Simulation summary

When RhSeBr (P3m1, trigonal) (on the lattice of RhTeBr) is calculated with BEEF-vdW, the computed smallest direct gap is 1.142 eV.
Experimentally, Cu2CdSiS4 (Pmn21) at ambient pressure has an optical gap of 2.52 eV (at an unstated temperature, by diffuse reflectance spectroscopy). When Cu₂CdSiS₄ (Pmn2₁, orthorhombic) (at 5 GPa) is calculated with HLE17, the computed smallest direct gap is 2.217 eV.
We ran HSE06 hybrid DFT on HfMoO₅ (Amm2, orthorhombic) (at 2 GPa) (remark: doubtful) and found that its computed smallest direct gap is 0.454 eV.
We ran r2SCAN+D3(BJ) on C₄H₉NO₄Se (Pc, monoclinic) and found that its computed smallest direct gap is 4.330 eV.